Computed values

Within PBEsol, hexagonal Al₄Hf₅ in P6₃/mcm (remark: without LO-TO splitting) is found to have a highest zone-center phonon frequency of 339 cm⁻¹.
Within PBEsol, cubic LuLa₆Se₈ in Fm-3m (remark: without LO-TO splitting) is found to have a highest zone-center phonon frequency of 191 cm⁻¹.
monoclinic CaSr₂O₂I₂ in C2/m was studied in MACE-MPA-0 (machine-learned potential) (remark: without LO-TO splitting), where its highest zone-center phonon frequency equals 439 cm⁻¹.
tetragonal MnSiAl₂ in I4/mmm was studied in HSE06 (remark: doubtful; without LO-TO splitting), where its highest zone-center phonon frequency equals 338 cm⁻¹.
An atomically thin sheet of ordered GeSe₀.₅Te₀.₅ (-1.5% equibiaxial in-plane strain) was studied in PBEsol (remark: without LO-TO splitting), where its highest zone-center phonon frequency equals 224 cm⁻¹.
Within PET-MAD-S 1.6 (machine-learned potential), trigonal Mg₆Ca₃Sb₂NAs₃ in P31m (remark: without LO-TO splitting) is found to have a highest zone-center phonon frequency of 569 cm⁻¹.
tetragonal Pt₃Co in P4/mmm was studied in PET-OMat-S (machine-learned potential) (remark: without LO-TO splitting), where its highest zone-center phonon frequency equals 232 cm⁻¹.
carbon dioxide phase III was studied in r2SCAN+D3(BJ) (remark: without LO-TO splitting), where its highest zone-center phonon frequency equals 2391 cm⁻¹. Measurements on CO2 (alpha-CO2 (cubic), Pa-3) find a highest zone-centre phonon of 2344 cm⁻¹ (film, 65 K, infrared transmission spectroscopy).
Within PET-OMat-S (machine-learned potential), monoclinic tin sesquiselenide (Sn₂Se₃) in C2/c (remark: without LO-TO splitting) is found to have a highest zone-center phonon frequency of 244 cm⁻¹.
monoclinic BiCoTa₃ in P2₁/m was studied in PBEsol (remark: without LO-TO splitting), where its highest zone-center phonon frequency equals 336 cm⁻¹.
Within MACE-MPA-0 (machine-learned potential), rhombohedral CoV₃Hf₂ in R-3m (remark: without LO-TO splitting) is found to have a highest zone-center phonon frequency of 183 cm⁻¹.
Within LDA, hunchunite (PbAu₂) (remark: without LO-TO splitting) is found to have a highest zone-center phonon frequency of 219 cm⁻¹.